Calculated properties

## Ag5CuSn2 [#6]
SevenNet-0 (machine-learned potential) results
mean atomic volume: 18.7 Å^3/atom

## γ-HTi [#131], 7.5 GPa
DFT (LDA) results
electronic density of states near the Fermi level (within about 0.2 eV): 0.568 states/eV per atom
mean Fermi velocity ⟨vF⟩: 2.661 10⁵ m/s

## O3SiZn [#8], uniaxial strain ∥ [001]: -1%
MACE-MPA-0 (machine-learned potential) results
mean atomic volume: 10.5 Å^3/atom
experiment: unstrained O3SiZn (C2/c): volume 11.05 Å³/atom (diffraction)

## CdIn2 [#139], in the Hg2Cd lattice
DFT (LDA) results
electronic density of states near the Fermi level (within about 0.2 eV): 0.440 states/eV per atom

## Hf2MoSi2Ti [#11], +2.4% biaxial (010) strain at constant perpendicular cell length
DFT (PBE) results
⟨dNN⟩: 2.651 Å
shortest Hf–neighbor distance in the first coordination shell: 2.766 Å
maximum distance from Hf to its first-shell neighbors: 3.159 Å

## Al2O6PbZr [#155]
DFT (PBEsol) results
direction-averaged hole mass mh (harmonic mean): 1.246 m_e

## GeSiTaV [#47]
PET-OMAD-S (machine-learned potential) results
mean atomic volume: 14.7 Å^3/atom

## F3Ti, 2D sheet, under an in-plane biaxial strain of -1%
DFT (PBEsol) results
electronic density of states near the Fermi level (within about 0.2 eV): 1.058 states/eV per atom
near-EF spin polarization: 100 %
maximum local spin moment: 0.802 Bohr magnetons

## tetragonal CsO2
DFT (LDA) results
mean atomic volume: 20.8 Å^3/atom
experiment: volume 24.55 Å³/atom (diffraction)

## AlGaPdPt [#99]
DFT (PBE) results
remark: doubtful: it includes the strain energy of another functional's geometry
enthalpy of formation: -0.70 eV per atom

## PbSi11 [#156]
SevenNet-l3i5 (machine-learned potential) results
C44: 26.08 GPa
Voigt-Reuss-Hill Poisson ratio ν_VRH: 0.304
polycrystalline longitudinal sound velocity: 5.936 km/s
isotropic aggregate VS: 3.147 km/s
Debye temperature from elastic constants: 372.4 K

## Al4As6GaIn [#21], biaxially strained by -1.2% in the (001) plane
DFT (LDA) results
direction-averaged hole mass mh (harmonic mean): 0.173 m_e